Computed values

Compound; Symmetry; Case; measured; Theory; Remark; Result
N2 V1 Zr1; P4/mmm, no. 123; -; -; DFT-PBEsol; -; cell volume per atom 10.4 Å^3/atom
Ni1 Si1 Ti1; F-43m, no. 216; [111] axis strained uniaxially by +1.6%; unstrained Ni1 Si1 Ti1 (Pnma): volume 13.19 Å³/atom (diffraction); PET-MAD-S 1.6 (machine-learned potential); -; cell volume per atom 14.2 Å^3/atom
Mo1 N2 Zr1; P-3m1, no. 164; -; -; optB86b-vdW; -; "density of states within about 0.2 eV of the Fermi energy 0.331 states/eV per atom; average electron speed at the Fermi level 3.506 10⁵ m/s"
Cd1 Fe1 O2; P4/mmm, no. 123; lattice parameters set to MgCdO2 values; -; DFT-PBE; -; magnetic moment 1.01 Bohr magnetons per atom
1T-hafnium disulphide; -; [1-100] axis strained uniaxially by +1%; unstrained HfS2 (CdI2 type, P-3m1): static permittivity 23.1 (in the basal plane, 298 K, from oscillator fit to reflectance, infrared reflectance); PBE+D3(BJ); -; ε(0) 30.1
ordered GaP0.5Sb0.5; P-4m2, no. 115; lattice parameters set to Ga2AsSb values; -; DFT-PBEsol; -; "VRH shear modulus G 36.11 GPa; E_VRH 86.57 GPa; C11 99.75 GPa; C12 12.89 GPa; C13 30.09 GPa; C33 85.40 GPa"
Mg1 Se2 Sn1; P-6m2, no. 187; -; -; rVV10; -; formation energy per atom -0.63 eV per atom
B1 In1 Sb2; P3m1, no. 156; (11-20)-plane biaxial strain: -0.8%; -; DFT-PBEsol; -; "lattice constant a 4.032 angstrom; cell parameter along the c axis 7.085 angstrom; mass density 6.089 g/cm3; average nearest-neighbour interatomic distance 2.420 angstrom; shortest bond length from In to its first coordination sphere 2.713 angstrom; largest In–ligand distance in the first coordination shell 2.782 angstrom"
ordered Sn0.0625Ge0.0625Si0.875; P-42m, no. 111; -; -; GFN1-xTB (tight binding); without LO-TO splitting; highest optical phonon frequency at Γ 461 cm^-1
C1 Ge2 O2; I-4m2, no. 119; under biaxial strain of +1% in the (001) plane, other dimensions fixed; -; PBE+D3(BJ); -; "average nearest-neighbour interatomic distance 1.854 angstrom; shortest bond length from Ge to its first coordination sphere 1.830 angstrom; largest Ge–ligand distance in the first coordination shell 1.949 angstrom"
δ-AuSn; P63/mmc; -; volume 22.35 Å³/atom (diffraction); DFT-r2SCAN; -; cell volume per atom 22.9 Å^3/atom
half-Heusler ScNiBi; F-43m; -; -; DFT-r2SCAN; -; "ν (Hill average) 0.245; longitudinal sound speed in the polycrystalline material 4.559 km/s; isotropic aggregate V_S 2.648 km/s; Debye characteristic temperature from elastic data 322.1 K"